Simulation summary

Compound	Space group	Case	Theory	Remark	net spin moment [μB per atom]	measured
cubic FeHfSr2O6	No. 225	-0.8% biaxial strain parallel to (001)	r2SCAN	doubtful	0.20	-
CrLiSi2O6 pyroxene	No. 15	ferromagnetic (001) sheets with alternating magnetization	AM05	-	0.00	-
tetragonal CoFe4B2Si	No. 140	-	PBE	-	0.88	CoFe4B2Si (alloy, tetragonal Cr5B3 type, I4/mcm): saturation moment per atom = 0.905 μB (5 K, SQUID magnetometry)
trigonal NiCo2Ru3	No. 164	using the Fe3Co2Ni cell parameters	r2SCAN	-	0.81	-
hexagonal Ru6ZrSi6	No. 191	-	PBEsol	doubtful	0.04	-
MgNiCr4O8	F-43m	+3.6% biaxial strain in the (111) plane	PBE	-	0.94	-
rhombohedral Cr2Fe2BaO8	No. 148	-	PBE+U	-	0.00	-
tetragonal Ba2FeTaO6 (barium iron tantalate)	No. 123	-	r2SCAN	-	0.47	-
hexagonal Co3Al	No. 187	using the FeCo3 cell parameters	PBE	-	1.03	-
orthorhombic RhCo	No. 63	-	revPBE	not the ground state	1.15	-
rhombohedral Mn2SSe	No. 166	ferromagnetic (10-10) sheets with alternating magnetization	RPBE	-	0.00	-
cubic CrH2 (chromium dihydride)	No. 225	-	LDA	not the ground state; doubtful	0.00	-
monoclinic RuTi2LaO6	No. 8	-	PBEsol	-	0.30	-
inverse trirutile WCr2O6	-	ferromagnetic configuration	PBE	-	0.67	-
tetragonal NiAs2O4	No. 135	-	r2SCAN	-	0.00	-
trigonal ReMoS3Se	No. 156	-	r2SCAN+D3(BJ)-ATM	-	0.09	-
tetragonal RuHfSn2O6	No. 123	-	revPBE	-	0.13	-
rhombohedral Cr2InCuSe6	No. 146	-	PBE	-	0.43	-
cubic HfNiF6	No. 225	-	PBE	-	0.25	-
tetragonal CrLi2F6	No. 136	-	PBE+U	-	0.22	-
rhombohedral V2Te3	No. 148	-	HSE06	-	0.84	-
trigonal Co6TiGe3Si3	No. 156	-3% biaxial strain parallel to (0001)	PBE	-	0.05	-
orthorhombic Mn2NaKO3	No. 19	-	PBE+U	-	0.00	-
orthorhombic Mn2ScCsF10	No. 51	-	r2SCAN	-	0.57	-